First-principles data

rhombohedral Bi2Se3 (No. 166), uniaxially strained by -3% along [0001] by GFN1-xTB (tight binding) (remark: without LO-TO splitting) -> ω_max(Γ) 205 cm^-1; vs experiment: unstrained Bi2Se3 (R-3m): highest zone-centre phonon 173 cm⁻¹ (Raman)
Ge9C (R3m), -1.6% uniaxial strain along [0001] by r²SCAN (remark: without LO-TO splitting) -> ω_max(Γ) 648 cm^-1
GeIn2N4Zn (No. 6), using the In2ZnSnN4 cell parameters by MACE-MPA-0 (machine-learned potential) (remark: without LO-TO splitting) -> ω_max(Γ) 590 cm^-1
Ag2Ga2GeO6 (C2/m), at 6 GPa by GGA-PBEsol (remark: without LO-TO splitting) -> ω_max(Γ) 671 cm^-1
Li2Se4SnTh (No. 10), under biaxial strain of -3% in the (001) plane by GGA-PBEsol (remark: without LO-TO splitting) -> ω_max(Γ) 259 cm^-1
PbSe2Sn (No. 160) by LDA (remark: without LO-TO splitting) -> ω_max(Γ) 165 cm^-1
ordered Mg0.4Zn0.6S0.4Se0.6 (No. 160) by PET-OMAD-S (machine-learned potential) (remark: without LO-TO splitting) -> ω_max(Γ) 371 cm^-1
AgCuZr4 (No. 97) by EAM (force field) (remark: without LO-TO splitting) -> ω_max(Γ) 254 cm^-1
Ta2PtPd (Cmmm) by GGA-PBEsol (remark: without LO-TO splitting) -> ω_max(Γ) 206 cm^-1
Al2LaRh3 (No. 191) by GAM (remark: without LO-TO splitting) -> ω_max(Γ) 407 cm^-1
Ba2TiPbO6 (Fm-3m) by r²SCAN (remark: without LO-TO splitting) -> ω_max(Γ) 733 cm^-1
Ir7NiTa4 (No. 12), biaxially strained by +2% in the (001) plane, cell otherwise fixed by GGA-PBEsol (remark: without LO-TO splitting) -> ω_max(Γ) 188 cm^-1
CaCl6Zr (No. 225) by PET-MAD-S 1.6 (machine-learned potential) (remark: without LO-TO splitting) -> ω_max(Γ) 357 cm^-1
Al5Co (No. 47) by r²SCAN (remark: without LO-TO splitting) -> ω_max(Γ) 431 cm^-1
eta-AuSn4 (Ccce) by MACE-MPA-0 (machine-learned potential) (remark: without LO-TO splitting) -> ω_max(Γ) 122 cm^-1
Ba2GeSe4 (No. 11) by HSE (remark: without LO-TO splitting) -> ω_max(Γ) 295 cm^-1